Computed values

| formula | space group | method | remark | calculated E_g [eV] | experiment |
|---|---|---|---|---|---|
| Mn3Co3Ga2 | Pmmm | r2SCAN | - | 0.00 | - |
| filled skutterudite LaFe4P12 | - | r2SCAN | - | 0.00 | band gap = 0 eV (a metal, no gap) |
| ordered Cd0.2Zn0.8S | Imm2 | an optimally tuned hybrid with spin-orbit coupling | - | 3.53 | Cd0.2Zn0.8S (alloy, F-43m): band gap = 3.25 eV (film, 190 nm, optical absorption) |
| C2Cl4F2 | P21/c | rev-vdW-DF2 | - | 4.94 | - |
| In2GeSe | P-4m2 | HSE06 | - | 0.24 | - |
| Sr2Fe4GeP3 | Amm2 | r2SCAN | - | 0.00 | - |
| Sr3B2S6 | C2/c | HSE06 | - | 3.30 | - |
| Ti3GeN2 | P63/mmc | PBEsol | - | 0.00 | - |
| CaMnSe2 | P3m1 | HSE06 | - | 2.84 | - |
| Mg2ZnTe3 | Cc | HSE06 | - | 2.92 | - |
| Zr5Sn3 | P63/mcm | PBEsol | - | 0.00 | band gap = 0 eV (a metal, no gap) |
| K4ZnP2 | R-3m | HSE06 | - | 1.63 | - |
| Sm2Ru3Ge5 | Ibam | r2SCAN+rVV10 | 4f levels left out | 0.00 | - |
| FeSbTe | P21/c | HSE06 | - | 0.00 | - |
| ordered Hg0.125Cd0.875Te | F-43m | HSE06 | - | 1.28 | - |
| Ag2CdSiS4 | Pc | GW (G0W0 from r2SCAN) | - | 2.69 | Ag2CdSiS4 (Pmn21): band gap = 2.56 eV (powder, diffuse reflectance) |
| barium metavanadate (BaV2O6) | C222 | DD-r2SCANH with spin-orbit coupling | - | 5.62 | - |
| Rb3ErF6 | Fm-3m | HSE06 | 4f levels left out | 7.92 | - |
| In4SnO7 | Pmn21 | DD-r2SCANH with spin-orbit coupling | - | 3.06 | - |
| PTO (PbTiO3) | R-3 | HSE06+D3 | - | 2.99 | - |
| MgCl6 | P-1 | GW (G0W0 from HSE06) | - | 5.99 | - |
| CdInAlSe4 | I-4 | HSE06 | - | 2.35 | - |
| K2Ag4S3 | C2/m | HSE06 | - | 0.96 | - |
| BaMo6S8 | R-3 | PBEsol | - | 0.00 | - |
| LiCdAs | P4/nmm | r2SCAN | - | 0.50 | - |
| IrSbS | Pca21 | DD-r2SCANH with spin-orbit coupling | - | 1.61 | - |
| SiTeS | P21/c | r2SCAN+rVV10 | - | 2.15 | - |
| ZnSiBi2 | I-42d | HSE06+D3 | - | 0.00 | - |
| CuMnTeO6 | Pc | r2SCAN | - | 0.00 | - |
| olivine-type Mn2SiS4 | - | r2SCAN | - | 1.43 | - |
| Li2SrCl4 | I-42d | r2SCAN | - | 6.24 | - |
| ScCr(BO3)2 | R-3 | HSE06 | - | 4.60 | - |